Crystal, Symmetry, Case, experiment, Method, Remark, Result
BN, F-43m, +0.75% shear strain between [110] and [001], "BN (hexagonal (layered), P63/mmc): smallest direct gap = 6.42 eV (film, 300 K, photocurrent excitation spectroscopy)", sX-LDA, -, calculated lowest direct band-gap energy E_dir 10.47 eV
ZrSn2S2Se4, P3m1, -, -, DFT-LDA, -, calculated lowest direct band-gap energy E_dir 0.813 eV
In3Ga3AlP7, R3m, -, -, HSE, -, calculated lowest direct band-gap energy E_dir 1.706 eV
LiGaC (lithium gallium carbide), "F4̄3m, No. 216", at the lattice parameters of LiAlC, -, GGA-PBEsol, -, calculated lowest direct band-gap energy E_dir 2.120 eV
NaLiMgSe₂ (sodium lithium magnesium selenide), "P3m1, No. 156", -, -, HSE, -, calculated lowest direct band-gap energy E_dir 3.130 eV
ordered LiBa₀.₅Sr₀.₅Sb, "P3̄m1, No. 164", -, -, r²SCAN, -, calculated lowest direct band-gap energy E_dir 1.357 eV
LiGeTaO5, C2/c, -, -, HSE, -, calculated lowest direct band-gap energy E_dir 5.208 eV
K₂PdSe₂ (potassium palladium selenide), "Cmc2₁, No. 36", at the lattice parameters of K₂PdS₂, -, DD-RSH-CAM, -, calculated lowest direct band-gap energy E_dir 3.091 eV
La₂HfZrO₇ (lanthanum hafnium zirconium oxide), "Cm, No. 8", external pressure of 5 GPa, -, r2SCAN+D3(BJ)-ATM, -, calculated lowest direct band-gap energy E_dir 3.499 eV
MgSc₂HfO₆ (magnesium scandium hafnium oxide), "R3, No. 146", -, -, HSE, -, calculated lowest direct band-gap energy E_dir 6.447 eV
pseudocubic Si₃P₄, "P4̄3m, No. 215", -0.75% isotropic strain within the (110) plane, -, PBE0-1/3, -, calculated lowest direct band-gap energy E_dir 2.109 eV
Si₉C, "R3m, No. 160", -, -, HISS, doubtful, calculated lowest direct band-gap energy E_dir 0.395 eV
3C-SiC, F-43m, +4.5% biaxial strain in the (111) plane, "unstrained SiC (3C, F-43m): smallest direct gap = 6.0 eV (298 K)", GAM, -, calculated lowest direct band-gap energy E_dir 4.733 eV
ordered Al₀.₅In₀.₅Te₀.₅S₂.₅, "P1, No. 1", -, -, DD-RSH-CAM+SOC, -, calculated lowest direct band-gap energy E_dir 2.800 eV
In₅AlSb₆ (indium aluminum antimonide), "R3, No. 146", -, -, HSE, -, calculated lowest direct band-gap energy E_dir 0.555 eV
MoSTe, "Cm, No. 8", "+3% uniaxial deformation along [010], cell otherwise fixed", -, HSE06+D3(BJ), -, calculated lowest direct band-gap energy E_dir 1.514 eV; strain energy E_s 10.54 meV per atom; longitudinal stress in uniaxial tension (+) or compression (−) 5.354 GPa